Computed values

compound  space group  theory  bulk modulus B [GPa]  expt.
triclinic C26H16N8O2  P-1, No. 2  r²SCAN+rVV10  14  -
tetragonal InSn2Bi  I-42d, No. 122  r²SCAN+rVV10  39  -
monoclinic AuSbS3  P2_1/c, No. 14  r²SCAN+rVV10  18  -
orthorhombic Zr3PtP  Cmcm, No. 63  r²SCAN  137  -
cubic ScMgRhPt  F-43m, No. 216  r²SCAN  143  -
hexagonal YPdPtAl  P6_3mc, No. 186  r²SCAN  125  -
rhombohedral ordered Hf0.8Ti0.2N  R-3m, No. 166  r²SCAN  278  -
orthorhombic CuTiSn2S5  Cmc2_1, No. 36  r²SCAN+rVV10  34  -
tetragonal Ni2CuAl3  P4/mmm, No. 123  r²SCAN  163  -
Li2O  P42/mnm  r²SCAN  71  Li2O (Fm-3m): bulk modulus = 82 GPa (300 K, from elastic constants by inelastic neutron scattering)
Mg2FeWO6  P21/c  r²SCAN+U  147  -
monoclinic LaY2Pd4Ga2  C2/m, No. 12  r²SCAN  96  -